{"formula": "Cu1 Ni1 Rh1", "sg": "#156", "xc": "DFT (PBEsol)", "cell volume per atom [Å^3/atom]": 12.0}
{"formula": "Cu1 In1 Mg1 Rh1", "sg": "#47", "xc": "HSE06 hybrid DFT", "remark": "without LO-TO splitting", "highest optical phonon frequency at Γ [cm^-1]": 274}
{"formula": "Ca1 Mo1 O4", "sg": "#14", "xc": "PET-OMat-S (machine-learned potential)", "frequency of the lowest Γ-point optical mode (negative values denote imaginary frequencies) [cm^-1]": 11.54}
{"formula": "Al2 In1 N4 Sc1", "sg": "#115", "case": "+1.6% biaxial strain in the (001) plane", "xc": "PBEsol on HSE06 bands + SOC", "electron mobility averaged over all directions at 300 K [cm² V⁻¹ s⁻¹]": 819.2, "mean mobility of electrons parallel to the strained plane at T = 300 K [cm² V⁻¹ s⁻¹]": 809.6, "μ_e at 300 K (⊥ strained plane) [cm² V⁻¹ s⁻¹]": 838.4, "direction-averaged hole drift mobility at 300 K [cm² V⁻¹ s⁻¹]": 35.05, "in-plane averaged hole mobility μ_h (strained plane, T = 300 K) [cm² V⁻¹ s⁻¹]": 39.90, "p-type carrier mobility at 300 K, perpendicular to the plane of applied strain [cm² V⁻¹ s⁻¹]": 25.37}
{"formula": "Ag1 C2 Cs1", "sg": "#123", "xc": "PET-OMat-S (machine-learned potential)", "remark": "without LO-TO splitting", "highest optical phonon frequency at Γ [cm^-1]": 1948, "expt.": "Ag1 C2 Cs1 (P42/mmc): highest zone-centre phonon = 1965 cm⁻¹ (powder, Raman)"}
{"formula": "RaSrMgMoO6", "sg": "F-43m", "case": "on the lattice of BaSrMgMoO6", "xc": "r2SCAN meta-GGA", "remark": "without LO-TO splitting", "highest optical phonon frequency at Γ [cm^-1]": 808}
{"formula": "B2PAs", "sg": "P-4m2", "case": "+0.75% biaxial strain in the (100) plane", "xc": "DFT (PBEsol)", "frequency of the lowest Γ-point optical mode (negative values denote imaginary frequencies) [cm^-1]": 245.9}
{"formula": "Pb3 S5 Se1 Sn3", "sg": "#8", "case": "+0.75% biaxial strain in the (100) plane", "xc": "r²SCANh", "calculated smallest valence-to-conduction band gap at the same k-point [eV]": 1.355}
{"formula": "H6 Pd1 Sr1", "sg": "#166", "case": "-2.25% uniaxial strain along [0001], other dimensions held", "xc": "r2SCAN meta-GGA", "calculated smallest valence-to-conduction band gap at the same k-point [eV]": 2.852}
{"formula": "Cu2 Ge4 V1 Zr1", "sg": "#99", "case": "on the lattice of NbVCu2Ge4", "xc": "DFT (PBEsol)", "bulk resistivity at room temperature [μΩ-cm]": 29.8}
{"formula": "Pd8 S1 Te1", "sg": "#81", "xc": "DFT (PBEsol)", "frequency of the lowest Γ-point optical mode (negative values denote imaginary frequencies) [cm^-1]": 63.26}
{"formula": "La2 S1 Te2", "sg": "#166", "xc": "r²SCAN+D3(BJ)", "remark": "without LO-TO splitting", "highest optical phonon frequency at Γ [cm^-1]": 209}
{"formula": "Ag1 Co1 Cu1 Ni1", "sg": "#25", "xc": "DFT (PBEsol)", "remark": "without LO-TO splitting", "highest optical phonon frequency at Γ [cm^-1]": 270}
{"formula": "GaAl5SbAs5", "sg": "P3m1", "xc": "r2SCAN meta-GGA", "cell volume per atom [Å^3/atom]": 23.9}
{"formula": "CrB-type VB", "sg": "#63", "case": "+2.4% biaxial strain in the (100) plane", "xc": "r2SCAN meta-GGA", "lattice parameter a [Å]": 2.994, "cell parameter along the b axis [Å]": 8.197, "unit-cell edge length c [Å]": 3.028, "crystallographic density D_x [g/cc]": 5.518, "mean NN distance [Å]": 2.032, "shortest bond length from B to its first coordination sphere [Å]": 1.819, "expt.": "VB (Cmcm): a = 3.062, b = 8.05, c = 2.973 Å (295 K, diffraction, on the paper's own axes); unstrained VB (orthorhombic, Cmcm): density = 5.6 g/cm³ (theoretical density)"}
{"formula": "Ga4Al3Sb7", "sg": "R3m", "xc": "PET-OMAD-S (machine-learned potential)", "isotropic shear modulus μ (Hill approximation) [GPa]": 27.50, "Young's modulus (Voigt–Reuss–Hill average) [GPa]": 69.22, "elastic stiffness constant C11 [GPa]": 89.77, "elastic stiffness constant C12 [GPa]": 29.17, "elastic stiffness constant C13 [GPa]": 23.75, "elastic stiffness constant C33 [GPa]": 96.87}
{"formula": "Ba5 P2 Sb2", "sg": "#9", "xc": "MS-PBEl", "harmonic mean of the directional hole effective masses [m_e]": 0.699, "formation energy referenced to the Cmce phases of Ba5P4 and Ba5Sb4 [meV/atom]": 30.79}
{"formula": "C3 Ga4", "sg": "#166", "xc": "evGW0@PBEsol", "calculated smallest valence-to-conduction band gap at the same k-point [eV]": 2.080}
{"formula": "Ba3OS2", "sg": "P-3m1", "xc": "SCAN", "calculated bandgap energy [eV]": 2.38}
{"formula": "Ba2 Ga4 In1 Mg1 Zn2", "sg": "#21", "case": "-1.5% biaxial strain in the (001) plane", "xc": "HSE06 hybrid DFT", "energy difference ΔE with respect to the unstrained lattice [meV/atom]": 3.422, "avg. in-plane stress (+ = tension) [GPa]": -1.561}
{"formula": "Co1 N2 Ti4 Zn1", "sg": "#38", "case": "+2.4% biaxial strain in the (010) plane, other dimensions held", "xc": "DFT (PBEsol)", "remark": "without LO-TO splitting", "highest optical phonon frequency at Γ [cm^-1]": 618}
{"formula": "Ga1 In1 S1 Se1", "sg": "#12", "xc": "rVV10", "electron effective mass m* [m_e]": 0.25}
{"formula": "B3 Ga1 P4", "sg": "#156", "xc": "MACE-MPA-0 (machine-learned potential)", "frequency of the lowest Γ-point optical mode (negative values denote imaginary frequencies) [cm^-1]": 91.61}
{"formula": "Al1 As1 B1 Sb1", "sg": "#25", "case": "+4.5% uniaxial strain along [001]", "xc": "HSE06 hybrid DFT", "calculated bandgap energy [eV]": 0.00}